Computed values

At the PBEsol level, Pt7Ni in P2/m (+2% biaxial strain in the (001) plane, other dimensions held) shows a calculated E$_{g}$ of 0.0 eV. According to HSE06@PBE, an isolated sheet of Br1 N1 Sn2 (uniaxial strain ε$_{yy}$ = +1.6%, y in-plane and ⊥ shortest lattice vector) has a calculated E$_{g}$ of 1.1 eV. At the PBEsol level, Co2CuAg in P3m1 shows a calculated E$_{g}$ of 0.0 eV. According to PBE, Al2 Mo5 Ru1 in P$\bar{4}$m2 ((110) biaxial strain, ε = -1.6%) has a calculated E$_{g}$ of 0.0 eV. According to PBE+D3(BJ), Bi6 Se1 Te5 in P3m1 (remark: doubtful: the gap is so narrow that the bands may be crossed or inverted) has a calculated E$_{g}$ of 0.1 eV. According to LDA, HfTi3Si2Ge2 in Pm has a calculated E$_{g}$ of 0.0 eV. At the HSE06@PBE level, beryllia in Fm$\bar{3}$m shows a calculated E$_{g}$ of 10.4 eV. Experimentally, BeO (wurtzite, P63mc) has a band gap of 10.6 eV. At the HSE06@PBE level, Cs1 Li1 O6 Ta2 in Fm$\bar{3}$m shows a calculated E$_{g}$ of 3.9 eV. At the HSE06@PBE level, ordered Hf$_{0.5}$Zr$_{0.5}$O$_{2}$ in Pmmn ((001) biaxial strain, ε = -1%) shows a calculated E$_{g}$ of 6.3 eV. According to GW (G0W0@LDA), cubic barium titanium oxide (Pmmm initial structure) has a calculated E$_{g}$ of 3.1 eV. When it is measured, the band gap is 3.41 eV (thermal gap from high-temperature equilibrium conductivity (above 600 C), conductivity minimum vs PO2). According to HSE06@PBE, F12 Li1 Na1 P2 in R$\bar{3}$m (at the lattice parameters of NaLiSb$_{2}$F$_{12}$) has a calculated E$_{g}$ of 8.9 eV. According to PBEsol, ordered Cd$_{0.25}$Zn$_{0.75}$S in P3m1 ((10$\bar{1}$0) biaxial strain, ε = -0.75%) has a calculated E$_{g}$ of 1.4 eV. As measured, Cd0.25Zn0.75S (alloy, P63mc) has a band gap of 3.2 eV (film, optical absorption).